Simulation summary

Within r²SCAN, AuCu2Sn (space group Amm2, No. 38) is found to have a mean atomic volume of 16.0 Å³/atom.
CoNiCuSn2 (space group P3m1, No. 156) was studied in CHGNet 0.3.0 (machine-learned potential), where its mean atomic volume equals 16.1 Å³/atom.
Within GFN1-xTB (tight binding), wurtzite AlP (ε_biax = +2% in the (0001) plane) is found to have a mean atomic volume of 22.2 Å³/atom.
Within PBEsol, KPF6 (space group R-3, No. 148) is found to have a mean atomic volume of 13.6 Å³/atom. In experiments on KPF6 (Pa-3), the volume is 14.32 Å³/atom (diffraction).
Within HSE06, BaSr2CaSe4 (space group P2/m, No. 10) (uniaxial strain ∥ [100]: -1%) is found to have a mean atomic volume of 31.0 Å³/atom.
Within HSE06, TiV2Ru (space group F-43m, No. 216) (P = 6 GPa) is found to have a mean atomic volume of 13.3 Å³/atom.
Within HSE12s+SOC, CaScGa (space group P4/nmm) is found to have a mean atomic volume of 26.9 Å³/atom.
NaMg4SbBi2 (space group P4/mmm, No. 123) was studied in PBEsol, where its mean atomic volume equals 29.7 Å³/atom.
LaRhAsF (space group P4/nmm, No. 129) was studied in HSE06, where its mean atomic volume equals 17.6 Å³/atom.
Within PBEsol, TiN (space group P-62m, No. 189) is found to have a mean atomic volume of 10.3 Å³/atom. When TiN (Fm-3m) is measured, the volume is 9.51 Å³/atom (diffraction).
Within TPSS, Ca2PtIn (space group P4/mmm) is found to have a mean atomic volume of 24.4 Å³/atom.
Within PBEsol, InAl2P2N (space group I-4m2, No. 119) is found to have a mean atomic volume of 17.6 Å³/atom.
Within rMS-RPBEl, Cu2ZnSiSTe3 (space group Cm, No. 8) is found to have a mean atomic volume of 24.3 Å³/atom.
Sb2Se2Te (space group R-3m, No. 166) was studied in rev-vdW-DF2, where its mean atomic volume equals 28.8 Å³/atom. Experimentally, Sb2Se2Te (R3m) has a volume of 28.79 Å³/atom (diffraction).
AgCu2Al2 (space group P3m1, No. 156) was studied in EAM (force field), where its mean atomic volume equals 16.3 Å³/atom.
Ti2ZnN (space group Cmcm, No. 63) was studied in r²SCAN, where its mean atomic volume equals 12.6 Å³/atom.
CsCl2 (space group I4/mmm) (-0.5% uniaxial strain along [100]) was studied in optB88-vdW, where its mean atomic volume equals 37.3 Å³/atom.
Within r²SCAN, AlPbO3 (space group P-31m, No. 162) (uniaxial strain ∥ [11-20]: +0.5%) is found to have a mean atomic volume of 15.0 Å³/atom.
BaHfP2 (space group C2/m, No. 12) was studied in r²SCAN, where its mean atomic volume equals 24.6 Å³/atom.
Within r²SCAN, SrNi2As2 (space group I4/mmm) is found to have a mean atomic volume of 18.2 Å³/atom.
Zn3CdTe4 (space group P-43m, No. 215) was studied in PET-OMat-S+D3(BJ) (machine-learned potential), where its mean atomic volume equals 29.7 Å³/atom.
BeCd2O3 (space group Imm2, No. 44) was studied in MACE-MPA-0+D3(BJ) (machine-learned potential), where its mean atomic volume equals 12.5 Å³/atom.
GeO2 (space group Ima2, No. 46) (uniaxial strain ∥ [100]: -1%) was studied in r²SCAN, where its mean atomic volume equals 19.3 Å³/atom. Experiment gives unstrained GeO2 (P42/mnm) a volume of 9.26 Å³/atom (diffraction).
Pb2SSe (space group I-42d, No. 122) was studied in PBEsol, where its mean atomic volume equals 36.9 Å³/atom.